Simulation summary

compound & space group & case & functional & remark & result & lab value \\
\hline
As2SnTeSe4 & P1 & on the lattice of Sb2SnTeSe4 & OFR2 & doubtful & electron band mass 0.79 m0 & - \\
V4PbC2As & P-6m2 & - & HSE06 & without LO-TO splitting & highest phonon wavenumber at q = 0 (without LO–TO splitting) 659 cm⁻¹ & - \\
Ba2TaNbO7 & Amm2 & - & PBEsol & - & heat of formation -3.1 eV/atom & - \\
C6H6O4 & P21 & at 4 GPa & rVV10 & - & calculated band gap 2.9 eV & - \\
AgCu2Sb & P4/mmm, tetragonal & - & PBEsol & - & V/N 16 Å³/atom & - \\
Nb5Sb & Cmmm, orthorhombic & - & PET-MAD-S 1.6 (machine-learned potential) & - & wavenumber of the lowest-lying optical phonon at the Brillouin zone centre (negative if imaginary) 89.09 cm⁻¹ & - \\
Co3Fe3Mn2Hf4 & R-3m, rhombohedral & - & MACE-MPA-0 (machine-learned potential) & - & shear modulus (VRH average) 66.94 GPa; VRH Young's modulus 177.5 GPa; relative energy vs. P-1 ordering -12.63 meV atom⁻¹; Poisson's ratio (Voigt–Reuss–Hill average) 0.326; aggregate compressional wave velocity V_P 4.763 km s⁻¹; polycrystalline transverse sound velocity 2.422 km s⁻¹ & - \\
FePd2Ni & P4/mmm, tetragonal & +1% (001) biaxial strain & r2SCAN & - & mean density of states in a window of roughly ±0.2 eV centred on E_F 0.638 states/eV per atom; avg. Fermi velocity v_F 3.423 10⁵ m/s; spin polarization near the Fermi level -63.07 %; largest atomic spin magnetic moment 3.499 μB; orbital moment of the most magnetic element 0.054 μB; E(ε) − E(0) 1.474 meV atom⁻¹ & - \\
Ir3PtNi2 & P3m1 & - & LDA & - & total magnetic moment per atom 0.2 μB per atom & - \\
C6H10N2O4 & Ibam, orthorhombic & under an applied pressure of 1.5 GPa & HSE06+D3(BJ) & - & wavenumber of the lowest-lying optical phonon at the Brillouin zone centre (negative if imaginary) 73.24 cm⁻¹ & - \\
SnAuZr & P-6m2, hexagonal & - & PET-OMAD-S (machine-learned potential) & - & bulk modulus 118 GPa & - \\
NiCo2S4 (nickel cobalt sulphide) & Fd-3m, cubic & -3% (001) biaxial strain & r2SCAN & - & V/N 14 Å³/atom & - \\
InGaB4 & Immm & - & MACE-MPA-0 (machine-learned potential) & doubtful: it relaxed to a cell whose proportions differ from the given one's by over 8% & wavenumber of the lowest-lying optical phonon at the Brillouin zone centre (negative if imaginary) -117.7 cm⁻¹ & - \\
Ir2V & Cmcm, orthorhombic & - & HSE06 & doubtful: it includes the strain energy of another functional's geometry & heat of formation -0.5 eV/atom & - \\
VLiSe2 & R3m, rhombohedral & -0.75% (0001) biaxial strain & HSE06 & doubtful & directional harmonic mean hole mass ⟨1/m_h*⟩⁻¹ 0.647 m0 & - \\
Sn2Nb & Fddd, orthorhombic & under an applied pressure of 2 GPa & r2SCAN & - & V/N 22 Å³/atom & Sn2Nb (Fddd) at ambient pressure: volume 22.19 Å³/atom (diffraction) \\
InPt2Cr & P4/mmm, tetragonal & -1.2% (001) biaxial strain & MACE-MPA-0 (machine-learned potential) & - & V/N 16 Å³/atom & - \\
Pb3ZnIr4Ca2 & P-4m2, tetragonal & - & BLYP & - & mean density of states in a window of roughly ±0.2 eV centred on E_F 0.510 states/eV per atom & - \\
Al2Cr6O & P-3m1, trigonal & - & MACE-MPA-0 (machine-learned potential) & doubtful: it relaxed to a cell whose proportions differ from the given one's by over 8% & bulk modulus 77 GPa & - \\
Zr3LiO6 & Cm, monoclinic & - & r2SCAN & - & density 4.972 g/cc; mean distance to the closest neighbouring atom 2.025 Å; lattice parameter along the a axis 15.20 Å; b-axis length 3.188 Å; unit cell dimension c 5.193 Å; ∠(a, c) of the conventional cell 91.39 deg & - \\
GaB3N2As2 & Pmm2 & - & r²SCAN+D3(BJ) & - & heat of formation 0.2 eV/atom & - \\
AuCu5 & P-62m & - & PBEsol & - & heat of formation 0.0 eV/atom & - \\
Pt2SnS2Se4 & P3m1, trigonal & uniaxially strained by -0.75% along [0001] & HSE06+D3(BJ) & - & V/N 20 Å³/atom & - \\
ZnTa2 & Fmmm, orthorhombic & uniaxially strained by +1% along [010] & WC & - & mean density of states in a window of roughly ±0.2 eV centred on E_F 0.798 states/eV per atom; avg. Fermi velocity v_F 4.446 10⁵ m/s & - \\